First-principles data

SnNaCsTe₅ (space group I4/mcm) by DFT-HSE06 -> theoretical bandgap energy 0.99 eV
AlKH₄ (space group I4₁/amd) by DFT-HSE06 -> theoretical bandgap energy 5.34 eV
Pt₂PaY (space group Pmma) by DFT-r2SCAN -> theoretical bandgap energy 0.00 eV
IrMn₂Ge (space group P4/mmm) by DFT-r2SCAN -> theoretical bandgap energy 0.00 eV
Pb₃PF₁₁ (space group P1) by DFT-HSE06 -> theoretical bandgap energy 6.36 eV
AuTlP (space group C2/m) by DFT-HSE06 -> theoretical bandgap energy 0.00 eV
Mo₂FeCaO₈ (space group P2) by r²SCAN+U -> theoretical bandgap energy 1.57 eV
TaSr₂TlO₆ (space group I4/m) by r²SCANh -> theoretical bandgap energy 3.73 eV
YLiRb₂F₆ (space group Fm-3m), start: r²SCAN by GW (G₀W₀@r²SCAN) -> theoretical bandgap energy 11.52 eV
TaAg₃S₄ (space group Pmn2₁) by DFT-HSE06 -> theoretical bandgap energy 2.34 eV
AgS (space group Cmce) by HSEsol -> theoretical bandgap energy 2.01 eV
TaNI₂ (space group Imm2) by r²SCAN+rVV10 -> theoretical bandgap energy 0.00 eV
Tc₂CaBaO₆ (space group R32) by DFT-HSE06 -> theoretical bandgap energy 2.73 eV
beta-RbSiH₃ by DFT-HSE06 -> theoretical bandgap energy 2.82 eV
MgCaO₂ (space group P2₁/m), spin-restricted by r²SCAN+U -> theoretical bandgap energy 5.06 eV
LaAlB₂O₆ (space group R-3) by DFT-r2SCAN -> theoretical bandgap energy 5.24 eV
cubic Na₃SbSe₄ by DD-r²SCANH with spin-orbit coupling -> theoretical bandgap energy 2.39 eV
BiKF₆ (space group R-3) by DFT-HSE06 -> theoretical bandgap energy 5.48 eV
AgLuOSe (space group P4/nmm) by DFT-HSE06 -> theoretical bandgap energy 1.89 eV
NpRu3B2 (space group P6/mmm) by DFT-r2SCAN -> theoretical bandgap energy 0.00 eV
hexagonal perovskite MgBa₃Sb₂O₉ by DFT-HSE06 -> theoretical bandgap energy 4.82 eV
ReYbBa₂O₆ (space group Fm-3m) by DFT-r2SCAN -> theoretical bandgap energy 0.00 eV
Tl2SrO2 (space group P-3m1) by DFT-HSE06 -> theoretical bandgap energy 2.49 eV
DyLiO₂ (space group Pnma) by DFT-HSE06 (remark: 4f levels left out) -> theoretical bandgap energy 6.39 eV
CrO₂ (space group C2/m) by r²SCANh -> theoretical bandgap energy 0.00 eV
CeCaF₆ (space group Pmma), spin-restricted by DFT-r2SCAN -> theoretical bandgap energy 2.55 eV
Hg₄CsCl₅ (space group Immm) by DFT-HSE06 -> theoretical bandgap energy 3.06 eV
Sn₃Pt₆Mg₅Y (space group P31m) by DFT-PBE -> theoretical bandgap energy 0.00 eV
Al₂Cu₃CoTi₂ (space group Pn-3m) by DFT-PBE -> theoretical bandgap energy 0.00 eV
Ti₂BiNaO₆ (space group R3) by DFT-HSE06 -> theoretical bandgap energy 4.05 eV; vs experimental value: Bi0.5Na0.5TiO3 (rhombohedral perovskite, R3c): band gap 3.3 eV
Ca₂SbCl (space group I4₁/amd) by HSEsol -> theoretical bandgap energy 1.59 eV
RuP₄ (space group P-1) by r²SCAN+rVV10 -> theoretical bandgap energy 1.16 eV; vs experimental value: RuP4 (r, CdP4 type, P21/c): band gap 0.38 eV (powder, 300 to 500 K, thermal gap, twice the resistivity activation energy, resistivity vs temperature)